r2SCAN predicts that Mg5Pt2AgIn2 [P4/mbm, no. 127] has an average volume per atom of 19.6 Å3/atom. r2SCAN gives La4ON3 [Cmmm, no. 65] an average volume per atom of 18.2 Å3/atom. r2SCAN gives Ba2In3Al5 [P-4m2] an average volume per atom of 26.0 Å3/atom. r²SCAN+rVV10 predicts that Pb2HgO2(SO4) [P-1, no. 2] has an average volume per atom of 16.0 Å3/atom. r²SCAN+rVV10 predicts that Sr2AgAs [Fm-3m, no. 225] has an average volume per atom of 27.5 Å3/atom. r2SCAN gives Ca3C3Se [P1, no. 1] an average volume per atom of 18.2 Å3/atom. r2SCAN gives LaAg(SeO4)2 [P-3m1] an average volume per atom of 16.7 Å3/atom. r2SCAN predicts that SrPdAu11 [C2/m, no. 12] has an average volume per atom of 19.2 Å3/atom. r2SCAN gives Hf4Ge2CN [P-3m1, no. 164] an average volume per atom of 15.5 Å3/atom. r2SCAN gives FeIr3 [Pmmm, no. 47] an average volume per atom of 13.8 Å3/atom. r²SCAN+rVV10 gives C6H5CuOS [P212121, no. 19] an average volume per atom of 10.1 Å3/atom. As measured, C6H5CuOS (P212121) has a volume of 10.59 Å³/atom (diffraction). r2SCAN predicts that Am2Ge2O7 [Fd-3m, no. 227] has an average volume per atom of 11.7 Å3/atom.